CaZrO3 (Cmcm) by vdW-DF3-opt1 => volume 12.5 Å^3/atom; vs expt.: CaZrO3 (Pm-3m): volume = 12.99 Å³/atom (diffraction)